Calculations on Sr3YZn4(110) in P4/mmm (7.9-Å-thick slab) with r2SCAN yield a mean nearest-neighbor separation of 3.151 Å, a film thickness t from the outermost nuclear positions of 5.718 Å and a closest atom–atom distance of 2.932 Å.
With PBEsol, we obtain for the (10-10) surface of Sc3MnAl3Si2 in P-62m (5.7 Å film) (remark: not the ground state) a net magnetization of 0.16 μB per atom.
With r2SCAN, we obtain for a (0001) film of CoNi3Cu2 (about 12 Å thick, with Pt for the outermost Ni) (remark: doubtful) a spin polarisation of the electronic states near the Fermi level of -56.14 %.
Calculations on the Se_N defect (site 1 of 6) in HfZr4TiN6 in P3m1 (site fraction 1/18) with HISS yield a mean density of states in a window of roughly ±0.4 eV centred on EF of 0.257 states/eV per atom.
Calculations on a freestanding sheet of tin(II) selenide in P21/m (layer count 1) with LDA (remark: doubtful: the cells may differ in a second way, such as a distortion that only some of them made, so their differences needn't come from the stated change) yield an E_vac − E_VBM of 4.34 eV. Experiment gives SnSe (orthorhombic (GeS-type, Pnma)) an ionisation energy of 4.92 eV ((100) face, XPS secondary cut-off).
With r2SCAN, we obtain for the As_Sn defect in stannite AZTS (site fraction 1/4) a substitutional energy of 1.90 eV.
With r2SCAN, we obtain for TaNbMoCr(110) in F-43m (6.6-Å-thick slab) a work function Φ of 4.63 eV.
Calculations on the V_I^× defect (2-fold site) in AlBrI2 in Cm (36-atom supercell) with r²SCAN+D3(BJ) yield a cell spin magnetic moment of 1 μ_B and a max. atomic spin moment ms of 0.124 μ_B.